According to DFT-PBEsol, ordered AlAs0.5Sb0.5 (R3m) (at p = 2 GPa) has a mean atomic volume of 25.3 Å3/atom. According to DFT-PBE, VFe2Sn (I4/mmm) (+1% (100) biaxial strain) has a mean atomic volume of 13.8 Å3/atom. Experiment gives unstrained VFe2Sn (Fm-3m) a volume of 13.23 Å³/atom (diffraction). According to DFT-PBEsol, CsI (Fm-3m) has a mean atomic volume of 55.8 Å3/atom. When CsI (Pm-3m) is measured, the volume is 47.62 Å³/atom (diffraction). At the DFT-PBEsol level, PbSnSSe (R3m) shows a mean atomic volume of 25.9 Å3/atom. At the Stillinger-Weber (force field) level, sphalerite-type cadmium telluride shows a mean atomic volume of 34.4 Å3/atom. Measurements on it find a volume of 34.01 Å³/atom (diffraction). According to MACE-MPA-0 (machine-learned potential), Ni4SiGe3 (Pm) (-0.8% biaxial strain in the (100) plane) has a mean atomic volume of 13.2 Å3/atom. According to DFT-r2SCAN, PbSrNb2O6 (P4/mmm) (+1.2% (001) biaxial strain) has a mean atomic volume of 13.5 Å3/atom. According to DFT-PBEsol, Bi2RuFeO6 (R3) has a mean atomic volume of 12.1 Å3/atom. At the MACE-MPA-0+D3(BJ) (machine-learned potential) level, Sr2CaZr2O7 (I4mm) shows a mean atomic volume of 14.9 Å3/atom. At the DFT-PBEsol level, lithium iron nitride (Li3FeN2) (Ibam) (at p = 4 GPa) shows a mean atomic volume of 8.3 Å3/atom. According to Stillinger-Weber (force field), ordered ZnS0.5Se0.5 (P3m1) (+4.5% (0001) biaxial strain) has a mean atomic volume of 22.5 Å3/atom. At the DFT-PBE level, MgRuAs2 (R3m) shows a mean atomic volume of 23.8 Å3/atom. According to DFT-PBEsol, MgFeO2 (P4/mmm) has a mean atomic volume of 9.8 Å3/atom. At the DFT-PBEsol level, lanthanum copper oxyselenide (LaCuOSe) (P4/nmm) (-0.5% (110) biaxial strain) shows a mean atomic volume of 17.3 Å3/atom. In the lab, unstrained LaCuOSe (P4/nmm) shows a volume of 18.19 Å³/atom (diffraction). At the DFT-PBEsol level, Fe13Sn3 (Pm-3m) (at p = 5 GPa) shows a mean atomic volume of 12.2 Å3/atom. According to DFT-PBEsol, chi-WCo3 has a mean atomic volume of 11.1 Å3/atom. Experiment gives WCo3 (P63/mmc) a volume of 11.69 Å³/atom (diffraction). At the PET-OMat-S+D3(BJ) (machine-learned potential) level, Cs6OCl4 (R-3c) (-2% (0001) biaxial strain) shows a mean atomic volume of 37.7 Å3/atom. In the lab, unstrained Cs6OCl4 (R-3c) shows a volume of 38.18 Å³/atom (diffraction). At the r2SCAN+D3(BJ) level, filled skutterudite CaOs4Sb12 (Im-3) shows a mean atomic volume of 23.8 Å3/atom. At the SevenNet-0+D3(BJ) (machine-learned potential) level, ordered RbBr0.8I0.2 (P4/mmm) (at p = 1.5 GPa) shows a mean atomic volume of 37.9 Å3/atom. At the DFT (LDA) level, half-Heusler LiAlGe shows a mean atomic volume of 17.3 Å3/atom. In the lab, LiAlGe (F-43m) shows a volume of 17.81 Å³/atom (293 K, diffraction). At the DFT-r2SCAN level, Ni2Cu2N (P4/mmm) shows a mean atomic volume of 10.5 Å3/atom. At the PET-OMAD-S (machine-learned potential) level, TiCoCu2 (P4mm) (at p = 6 GPa) shows a mean atomic volume of 11.7 Å3/atom. According to DFT-r2SCAN, trigonal lithium niobate has a mean atomic volume of 10.6 Å3/atom. Measurements on it find a volume of 10.62 Å³/atom (293 K, diffraction). At the PET-OMat-S (machine-learned potential) level, Zr3Al3C5 (P63/mmc) shows a mean atomic volume of 12.3 Å3/atom. At the MACE-MPA-0 (machine-learned potential) level, MgDy (Pm-3m) shows a mean atomic volume of 27.3 Å3/atom. In experiments on MgDy (Pm-3m), the volume is 27.13 Å³/atom (diffraction). At the DFT-PBE level, ordered NaTa0.5Nb0.5S3 (R3) shows a mean atomic volume of 21.9 Å3/atom. According to DFT-PBE, L10 NiMn (P4/mmm) has a mean atomic volume of 12.4 Å3/atom. Experimentally, NiMn (P4/mmm) has a volume of 11.89 Å³/atom (diffraction). According to DFT-PBEsol, monoclinic zirconia (P2_1/c) has a mean atomic volume of 11.6 Å3/atom. Measurements on it find a volume of 11.74 Å³/atom (diffraction). According to revPBE+D3(BJ), Sb3Al3N2As4 (P3m1) has a mean atomic volume of 21.4 Å3/atom. At the MACE-MPA-0 (machine-learned potential) level, HfVMoN3 (P3m1) (at 4.5 GPa) shows a mean atomic volume of 10.3 Å3/atom. According to PET-OMat-S (machine-learned potential), KNi2In9 (P6/mmm) (+1% (11-20) biaxial strain) has a mean atomic volume of 25.2 Å3/atom. As measured, unstrained KNi2In9 (P6/mmm) has a volume of 23.64 Å³/atom (293 K, diffraction). At the DFT-PBEsol level, HfZrSnSiSe8 (Pmmm) shows a mean atomic volume of 24.9 Å3/atom.